Simulation summary

We ran MACE-MPA-0 (machine-learned potential) on Ag<sub>5</sub>CuSn<sub>2</sub> in Pmm2, orthorhombic and found that its average volume per atom is 19 Å^3/atom.

When ordered InSe<sub>0.5</sub>S<sub>0.5</sub> in R3m, rhombohedral (ε_[0001] = +0.75%, uniaxial) is calculated with PBE+D3(BJ), the average volume per atom is 28 Å^3/atom.

We ran DFT-PBEsol on Co2MnGe in Fm-3m and found that its average volume per atom is 11 Å^3/atom.

When Fe<sub>2</sub>NiPd in P4/mmm, tetragonal (under biaxial strain of -1.5% in the (001) plane) is calculated with EAM (force field), the average volume per atom is 12 Å^3/atom.

When Cu<sub>3</sub>PtSn<sub>4</sub> in P2/m, monoclinic (under biaxial strain of +1% in the (010) plane) is calculated with DFT (LDA), the average volume per atom is 19 Å^3/atom.

We ran DFT-PBE on wurtzite CdTe in P6<sub>3</sub>mc, hexagonal and found that its average volume per atom is 36 Å^3/atom. In experiments on CdTe (F-43m), the volume is 34.01 Å³/atom (diffraction).

We ran RPBE on ClNa and found that its average volume per atom is 25 Å^3/atom. Experimentally, ClNa (Fm-3m) has a volume of 22.43 Å³/atom (298 K, diffraction).

When B2 GaIr is calculated with DFT-r2SCAN, the average volume per atom is 14 Å^3/atom. Experiment gives it a volume of 13.55 Å³/atom (diffraction).

We ran DFT-PBEsol on AlAs<sub>2</sub>B<sub>5</sub>P<sub>4</sub> in Cm, monoclinic and found that its average volume per atom is 14 Å^3/atom.

When B<sub>3</sub>N<sub>4</sub>Sb in C2/m, monoclinic is calculated with DFT (LDA), the average volume per atom is 11 Å^3/atom.

When CoNiPt<sub>2</sub>Si<sub>4</sub> in Pm, monoclinic is calculated with DFT-PBEsol, the average volume per atom is 13 Å^3/atom.

We ran optB88-vdW on HP3-S<sub>2</sub>Si and found that its average volume per atom is 22 Å^3/atom. In the lab, S2Si (I-42d) shows a volume of 21.34 Å³/atom (diffraction).